DFT results

Crystal, Symmetry, System, experimental value, Method, Remark, Result
GeC, Cm, -, -, revPBE, doubtful, density of states within about 0.2 eV of the Fermi level 0.056 states/eV per atom
Sb2Te2Se, -, "ultrathin sheet, in-plane εxx = εyy = +4%", -, r2SCAN+D4, -, electron affinity 4.47 eV
MgGeSi, "R3m, no. 160", -, -, PET-OMAD-S (machine-learned potential), -, shear modulus (Hill average) 33.91 GPa; Young's modulus (Hill average) 85.71 GPa; elastic constant C11 120.1 GPa; elastic constant C12 36.93 GPa; elastic constant C13 36.58 GPa; elastic constant C33 89.07 GPa
Ni2NCl, "P-4m2, no. 115", -, -, DFT (PBE), -, density of states within about 0.2 eV of the Fermi level 0.511 states/eV per atom; mean Fermi velocity 1.418 10⁵ m/s
HfSn3S8, P2/m, +0.5% biaxial strain in the (001) plane, -, PBE+D3(BJ), -, lattice constant a 6.385 Å; lattice constant b 3.663 Å; lattice constant c 11.56 Å; density 4.858 g/cm³; mean distance to the nearest neighbour 2.569 Å; shortest distance from Sn to its first shell of neighbours 2.568 Å
ReSSe, "R3m, no. 160", -, -, DFT-LDA, without LO-TO splitting, top optical phonon 378 cm⁻¹
Pd2GeSi, "P2_1, no. 4", -, -, DFT (PBEsol), -, density 8.726 g/cm³; mean distance to the nearest neighbour 2.477 Å; lattice constant a 4.948 Å; lattice constant b 4.701 Å; lattice constant c 5.163 Å; β of the conventional cell 96.44 °
thiospinel CoNi2S4, -, -1% (100) biaxial strain, "unstrained CoNi2S4 (spinel, Fd-3m): band gap 0 eV (metallic, no gap)", DFT-LDA, -, calculated band gap 0.00 eV
CdCrMnO4, "C2/c, no. 15", -, -, AM05, -, largest spin moment on one atom 3.555 μB
o-HfO2, "Pca2_1, no. 29", -, "HfO2 (P21/c): formation enthalpy -1145 kJ/mol (298 K, Barin thermochemical tables)", DFT (PBE), doubtful: it includes the strain energy of another functional's geometry, energy of formation -3.40 eV per atom
MoSeS, "P-6m2, no. 187", +1.5% (0001) biaxial strain, -, PET-MAD-S 1.6+D3(BJ) (machine-learned potential), -, volume 19.7 Å³ per atom
TiMoGe, "P-62m, no. 189", -, -, DFT (PBEsol), -, bulk modulus 187 GPa
Pb3HfTiO7, "I4mm, no. 107", -, -, DFT (PBEsol), -, volume 14.1 Å³ per atom
PrMn3B4O12, "R32, no. 155", -, -, PBE+U, -, energy of formation -2.65 eV per atom
Mo4SeTe7, "P3m1, no. 156", -, -, rVV10, -, energy of formation -0.22 eV per atom
Mn7SnO12, R-3, -, -, PBE+U, -, lattice constant a 10.68 Å; lattice constant c 6.526 Å